Simulation summary

tetragonal YIr₂Si₂ [I4/mmm], substitutional germanium impurity at the silicon site, 1 in 10
functional: r²SCAN
lattice constant a: 4.071 Å
lattice constant c: 9.959 Å
mean distance from the doped site to its 5 nearest neighbours: 2.467 Å
change in volume per atom: 0.680 %

ScBi2FeO6 [R3], neutral Fe-on-Bi antisite (site 2 of 2), 30-atom cell, from the pure elements
functional: GGA-PBEsol
remark: not the ground state
formation energy: 1.67 eV

GaAlBAs3 [P3m1]
functional: GGA-PBE
volume: 20.3 Å³/atom

orthorhombic TaTi₃Si₄ [Pmmm], neutral titanium antisite on the silicon site (site 2 of 2), 32-atom cell
functional: r²SCAN
density of states within about 0.4 eV of the Fermi level: 0.609 states/eV per atom

cubic WAl₁₂ [Im3̄]
functional: GGA-PBE
volume: 16.8 Å³/atom

bcc iron (001), 11.3 Å film
functional: RPBE
net magnetic moment: 2.60 μB/atom

orthorhombic GaAlAsSb [Pmm2]
functional: PET-OMat-S (machine-learned potential)
bulk modulus: 53 GPa

GePbSi2C3Sn [Pm]
functional: GGA-PBEsol
density of states within about 0.4 eV of the Fermi level: 0.069 states/eV per atom
energy of mixing from GeSi3C3Sn and GePb3C3Sn in the Pmm2 structure: 73.59 meV/atom

monoclinic TiNb₂TaC₄ [P2/m], substitutional hafnium impurity at the niobium site (site 1 of 2), 25% Hf
functional: RPBE
density of states within about 0.4 eV of the Fermi level: 0.323 states/eV per atom

WO3 [P4/nmm], Nb substituting for W, 12.5% Nb
functional: r²SCAN
lattice constant a: 5.352 Å
mean distance from the doped site to its 6 nearest neighbours: 1.984 Å
change in volume per atom: 1.178 %

hexagonal BaAgAs (112̄0) [P6₃/mmc], 11.4 Å film
functional: HSE06+D3(BJ)
calculated smallest direct gap: 0.621 eV

rhombohedral Li₄PdCdIn₂ [R3m]
functional: GGA-PBE
lattice constant a: 4.652 Å
lattice constant c: 23.00 Å

monoclinic GeSi₂N₄ (010) [P2₁/m], 5.9 Å film
functional: LDA
mean distance to the nearest neighbour: 1.686 Å
distance between the film's outermost nuclei: 4.935 Å
shortest distance between two atoms: 1.608 Å

tetragonal SrCuNiAs₂ (100) [I4̄m2], 6.2 Å film
functional: LDA
remark: doubtful: it includes the strain energy of another functional's geometry
surface energy: 1.15 J/m2

trigonal ordered Cd₀.₂₅Zn₀.₇₅O [P3m1], neutral zinc vacancy (site 3 of 3), 32-atom cell
functional: GGA-PBE
remark: doubtful: the moment doesn't fit the electron count, so bands are partly filled on this k-mesh
net spin moment of the cell: 1.76 μB
largest spin moment on one atom: 0.277 μB

trigonal InAlPSb (112̄0) [P3m1], 4.2 Å film
functional: GGA-PBEsol
surface energy: 0.50 J/m2

rhombohedral Zn₂SnGeO₆ [R3], neutral zinc vacancy (site 2 of 2), 40-atom cell
functional: GGA-PBEsol
calculated widest gap near the Fermi level: 1.387 eV
calculated gap between filled and empty levels: 0.032 eV

CuCo2S4 [I41/amd], Ag substituting for Cu, 1 in 4
functional: GGA-PBE
density of states within about 0.4 eV of the Fermi level: 0.459 states/eV per atom

HgAg3 [Pm-3m], (111) surface, 4.7 Å film
functional: LDA
surface energy: 0.94 J/m2

cubic Mg₄AgAu₃ [Im3̄m]
functional: EAM (force field)
volume: 19.2 Å³/atom

tetragonal ordered In₀.₅Al₀.₅Sb (110) [I4̄2d], 4.5 Å film
functional: GGA-PBEsol
electron affinity: 3.79 eV

cubic strontium disilicide
functional: r²SCAN
volume: 23.3 Å³/atom
measured: volume = 23.04 Å³/atom (diffraction)

orthorhombic distrontium cuprate (001) [Immm], 12.7 Å film
functional: GGA-PBE
work function: 2.24 eV

orthorhombic ordered AlAs₀.₇₅Sb₀.₂₅ [Pmm2], substitutional bismuth impurity at the antimony site, 1 in 4
functional: r²SCAN
substitution energy: 0.65 eV